formula; symmetry; system; functional; remark; result; expt.
tetragonal Al3PAs2; I-4m2; neutral As-on-Al antisite (As_Al) (next to 4 As), supercell size: 54 atoms; HSE06@PBE; -; "computed maximum gap around the Fermi energy 0.576 eV; computed HOMO-LUMO gap 0.444 eV"; -
orthorhombic MgSn3O4; Amm2; two-dimensional crystal, 1 layer thick; PBEsol+D3; -; formation energy -1.5 eV per atom; -
triclinic HfZrTi2O8; P-1; -; AM05; -; V/N 11 Å³ per atom; -
β-NiAl; -; Al-site Ga (Ga_Al), x_Ga = 6.25%; LDA; -; DOS within ~0.4 eV of EF 0.418 states/eV per atom; -
tetragonal La2ScAlO6; I4/m; -; PBE; doubtful: it includes the strain energy of another functional's geometry; formation energy -3.3 eV per atom; -
monoclinic CdHgZn2S4; Cm; -; Stillinger-Weber (force field); -; "Voigt–Reuss–Hill shear modulus 32.73 GPa; aggregate Young's modulus Y (VRH) 86.75 GPa; polycrystalline Poisson's ratio ν (Hill average) 0.326; longitudinal sound speed in the polycrystalline material 4.868 km/s; transverse acoustic velocity vT in polycrystalline form 2.476 km/s; elastic-constant Debye temperature TD 293.8 K"; -
orthorhombic InGaN2; Pmn21; -; PET-OMat-S+D3(BJ) (machine-learned potential); -; V/N 13 Å³ per atom; -
(11-20)-oriented hexagonal GaP surface; -; 3.9 Å thin film; HSE06@PBE; -; computed Eg 2.7 eV; GaP (wurtzite, P63mc): band gap = 2.13 eV (nanostructure, 4 K)